Calculated properties

Compound	Symmetry	System	Theory	Result	experimental value
LaGaTe3	Cmcm, #63	-	r²SCAN+rVV10	theoretical direct gap Eg^dir 0.68 eV	-
thallium orthosilicate	I41/a, #88	-	r2SCAN	cell volume per atom 22.9 Å³/atom	-
CuCd4O5	P-1, #2	-	r²SCAN+U	E_hull (compound itself excluded from the hull) 62 meV atom⁻¹	-
DyYbHf	P312, #149	-	r2SCAN	cell volume per atom 29.9 Å³/atom	-
tin	I4/mmm, #139	non-spin-polarized	r²SCAN+rVV10	cell volume per atom 30.3 Å³/atom	Sn (I41/amd): volume 27.05 Å³/atom (diffraction)
BeCN2	I-4m2	-	AFQMC on cohesion (with the RPA's size correction)	AFQMC atomization energy per atom 5.68 eV per atom; relative correlation contribution to the cohesive energy 36 %	-
Y2TaTe5	P-1	-	r²SCAN+rVV10	formation energy -1.17 eV per atom	-
La2Co7	R-3m, #166	-	the RPA on the volume (on r²SCAN's orbitals)	RPA equilibrium volume 15.50 Å³/atom	-
TaNb4Fe4P4	I4/m, #87	(211) surface	r2SCAN	E_surf 2.21 J m-2	-
Mg9Mn6V5O20	I-4m2, #119	-	r²SCAN+U	energy lowering from the most stable collinear to a spiral spin structure 1.4 meV per magnetic atom; turn angle per unit length of the magnetic spiral 194 ° per nm; spin-spiral period 19 angstrom	-
La2MoO5	P4/m	-	r2SCAN	formation energy -3.19 eV per atom	-
ZnSn2Sb2	C2/m	(111) surface	r²SCAN+rVV10	E_surf 0.61 J m-2	-